Calculated properties

Formula  Symmetry  Case  Theory  Remark  Result  experiment
Hf3S4Se2  P-3m1, trigonal  P-3m1 order with 17% unlike pairs  B3LYP  doubtful: it includes the strain energy of another functional's geometry  total energy with respect to the P-3m1 configuration with 33% unlike-atom pairs 3.406 meV atom⁻¹  -
LiBaBiTeO6  F-43m, cubic  -  DFT-r2SCAN  doubtful  mh* (harmonic average over directions) 1.406 m_e  -
Ge7C  Amm2  -  r2SCAN+D3(BJ)  -  calculated VBM–CBM gap 0.0 eV  -
nickel bismuth bromide Ni2BiBr  P-6m2, hexagonal  at 10 GPa  DFT-PBEsol  -  cell volume per atom 16 Å^3/atom  -
ordered Mg0.625Cd0.375S  P222, orthorhombic  -  DFT-PBEsol  -  mh* (harmonic average over directions) 0.530 m_e; ΔE vs. P-4 order 0.412 meV atom⁻¹  -
In2SeS  -  sheet  DFT-PBE  doubtful  valence band maximum below the vacuum level 6.2 eV  -
In7P5As2  C2  C2 order with 48% unlike pairs  GFN1-xTB (tight binding)  -  softest optical mode frequency at q = 0 (negative if unstable) 49.26 cm⁻¹  -
lanthanum scandium tantalum oxide LaScTa2O8  P2, monoclinic  -  DFT-PBE  doubtful  electron band mass 2.57 m_e  -
HfSn3O8  P2/m  -  SevenNet-l3i5 (machine-learned potential)  -  cell volume per atom 13 Å^3/atom  -
layered lithium vanadium disulfide  -  -  PET-OMat-S (machine-learned potential)  -  cell volume per atom 15 Å^3/atom  volume 15.19 Å³/atom (diffraction)
diiron silicide  P6_3/mmc, hexagonal  -  DFT-PBEsol  -  cell volume per atom 11 Å^3/atom  -
niobium titanium oxide NbTi3O8  C222, orthorhombic  -  DFT-PBE  -  maximum local spin moment 0.106 Bohr magnetons  -
vanadium tungsten nitride VWN2  Pmm2, orthorhombic  -2.4% uniaxial strain along [001]  DFT-r2SCAN  -  maximum first-shell bond length around vanadium 2.116 Å; ⟨ε⊥⟩ 0.483 %  -
WMoS2Se2  P-6m2, hexagonal  -  GFN1-xTB (tight binding)  -  cell volume per atom 18 Å^3/atom  -
InAlAsP  P3m1, trigonal  -  DFT-PBE  -  softest optical mode frequency at q = 0 (negative if unstable) 60.88 cm⁻¹  -
scandium phosphate  I-4, tetragonal  +0.8% biaxial strain in the (001) plane  DFT-PBE  doubtful  electron band mass 7.24 m_e  -